First-principles data

Within TPSS, Au₃In₄Sn in P4mm (remark: doubtful) is found to have a density of states within about 0.2 eV of the Fermi energy of 0.382 states/eV per atom.
Within rev-vdW-DF2+SOC, TaVS₂Se₂ in R3m is found to have a net spin moment of 0.13 Bohr magnetons per atom.
Within rev-vdW-DF2, MgHgTe2 in Pmn21 (-0.75% uniaxial strain along [010]) is found to have a calculated direct gap E_g,dir of 0.509 eV.
Within MACE-MPA-0 (machine-learned potential), Ba₂AgB₂S₆ in C2/m (remark: without LO-TO splitting) is found to have a maximum zone-center phonon frequency (no LO-TO splitting) of 754 cm⁻¹.
V₃Nb in Cmcm was studied in MS-B86bl, where its calculated band-gap energy equals 0.00 eV.
Experimentally, Li3TaO4 (alloy, Fm-3m) has a band gap of 4.65 eV. Li3TaO4 in P-421m was studied in SCAN+rVV10, where its calculated band-gap energy equals 4.89 eV.
Within MACE-MPA-0+D3(BJ) (machine-learned potential), Ag₂CdGeSe₃Te in Cm (uniaxially strained by +0.5% along [100]) is found to have a mean atomic volume of 27.5 A^3/atom.
Within LDA, Rh3Ni in P63/mmc (at 8 GPa) is found to have a density of states within about 0.2 eV of the Fermi energy of 1.746 states/eV per atom, a spin polarization near the Fermi level of -1.69 % and a largest on-site spin moment of 0.682 μ_B.
MgCo₂ in Fd3̄m (up-up-down-down antiferromagnetic order) was studied in r²SCAN, where its density of states within about 0.2 eV of the Fermi energy equals 1.270 states/eV per atom and its largest on-site spin moment equals 1.176 μ_B.
Within PET-OMat-S (machine-learned potential), Sc₄RuRh in I422 (at 4 GPa) is found to have a mean atomic volume of 19.3 A^3/atom.
Within TM, Ti₂MnIr₂PdAl₂ in P4̄m2 (biaxial ε_∥ = +2.4%, (001) plane) is found to have a density of states within about 0.2 eV of the Fermi energy of 0.350 states/eV per atom.
Within OFR2, Co₅Fe in Cmmm (in the unit cell of Cu₅Fe) is found to have a calculated band-gap energy of 0.00 eV.